DFT results

Calculations on In7Te10 in R32, no. 155 with PET-OMat-S (machine-learned potential) yield a volume of 39.1 Å³ per atom. As measured, it has a volume of 35.52 Å³/atom (diffraction).
With r²SCAN, we obtain for Au2Th in P6/mmm, no. 191 (under 6 GPa pressure) a (V − V0)/V0 of -4.749 %.
With PET-OMAD-S (machine-learned potential), we obtain for CoIrSi4 in R-3m, no. 166 (under 2 GPa pressure) a volume of 13.7 Å³ per atom.
With PBE, we obtain for GeHfO6Si in P2, no. 3 a computed band-gap energy of 4.25 eV.
Calculations on Co4HfNbSi4 in Cmmm, no. 65 (+1.6% (010) biaxial strain) with PBE yield an electronic density of states near the Fermi level (within about 0.2 eV) of 0.578 states/eV per atom, an energy difference ΔE with respect to the unstrained lattice of 7.048 meV/atom and a mean biaxial stress (tension positive) of 5.212 GPa.
Calculations on wurtz-stannite copper zinc silicon sulfide with PBEsol yield a volume of 17.7 Å³ per atom. As measured, it has a volume of 18.26 Å³/atom (296 K, diffraction).
Calculations on Al3N8Sc5 in R-3m, no. 166 with r2SCAN+rVV10 yield a harmonic average of the effective mass of holes over crystal directions of 0.447 m_0.
Calculations on Pt3NiSi4 in Pm with PET-OMat-S (machine-learned potential) (remark: without LO-TO splitting) yield a highest Γ-point phonon frequency of 426 1/cm.
With PBE, we obtain for La2O4Pd in I4/mmm, no. 139 (same cell size and shape as La2CuO4) (remark: doubtful) an electronic density of states near the Fermi level (within about 0.2 eV) of 0.297 states/eV per atom.
With GW (G0W0@PBE), we obtain for MgO in Fm-3m (+0.8% biaxial strain in the (001) plane) a computed band-gap energy of 7.07 eV. In experiments on unstrained MgO (magnesia, Fm-3m), the band gap is 7.8 eV.
Calculations on InGaO3 in R3c (+1.5% uniaxial strain along [0001]) with r²SCAN yield a computed lowest direct bandgap of 2.438 eV. Measurements on unstrained InGaO3 (β-Ga2O3 type, C2/m) find a band gap of 3.3 eV (approximate).
Calculations on Lu2Ni3Si5 in Ibam with PBE yield a volume of 14.7 Å³ per atom.
Calculations on InAlO3 in R32 with HSE06@PBE yield a computed lowest direct bandgap of 4.198 eV.
With PBE, we obtain for a 2D form of niobium diselenide (NbSe2) (isotropic in-plane strain of +1.5%) (remark: without LO-TO splitting) a highest Γ-point phonon frequency of 275 1/cm.
With PBEsol, we obtain for a sheet of MgP2SnS6 (-1.6% biaxial strain in its plane) an electron band mass of 0.68 m_0.
Calculations on TaCrAlC in P-3m1 (at 15 GPa) with AM05 yield an electronic density of states near the Fermi level (within about 0.2 eV) of 0.384 states/eV per atom.